crystal & space group & case & theory & remark & result & experiment \\
\hline
AsGaSe₂Te & - & two-dimensional structure, +1.5% in-plane biaxial strain & DFT (LDA) & doubtful & work function 5.64 eV & - \\
Ca2AuAgSb4 & P-4m2 & on the lattice of La2AuAgSb4 & vdW-DF-cx+U & - & density of states within about 0.2 eV of the Fermi level 0.543 states/eV per atom & - \\
Pb5S2Se3 & C2/m & - & DFT-PBE & - & calculated smallest direct gap 0.396 eV & - \\
monoclinic cadmium zinc selenide (Cd₃ZnSe₄) & Cm & - & DFT (LDA) & - & formation energy -0.56 eV/atom & - \\
NdCr2SiC & Cmcm & - & DFT-PBE & - & lattice constant a 3.817 Å; lattice constant b 10.57 Å; lattice constant c 7.314 Å & - \\
c-boron monophosphide & - & (001) biaxial strain, ε = +0.8% & DFT-PBE & - & static dielectric constant 9.3 & unstrained BP (F-43m): static permittivity = 11 \\
trigonal In₅GaSe₅S & P3m1 & - & PBE+D3(BJ) & - & formation energy -0.49 eV/atom & - \\
orthorhombic magnesium hafnium oxide (Mg₃Hf₂O₇) & Cmc2₁ & under biaxial strain of +4.5% in the (001) plane, other dimensions fixed & vdW-DF-C09 & - & mean electron effective mass 0.37 m_e & - \\
monoclinic Ga₈P₃As₃Sb₂ & Pm & strained +1.8% in shear between [001] and [010] & DFT-PBEsol & - & energy relative to the unstrained cell 0.783 meV/atom; shear stress 0.604 GPa & - \\
tetragonal gallium aluminum arsenide (GaAl₂As₃) & I-4m2 & (001) biaxial strain, ε = -1% & GFN1-xTB (tight binding) & - & volume 22.3 Å³/atom & - \\
HfSn3O8 & C222 & - & DFT-r2SCAN & - & lowest optical phonon at the zone centre (negative if imaginary) 105.8 cm⁻¹; mean electronic relative permittivity 3.758; long-wavelength refractive index (mean over directions) 1.938 & - \\
tungsten molybdenum sulfide (WMoS₄) & - & two-dimensional structure, uniaxial strain of +0.8% parallel to the shortest primitive vector & GFN1-xTB (tight binding) & - & lowest optical phonon at the zone centre (negative if imaginary) 115.0 cm⁻¹ & - \\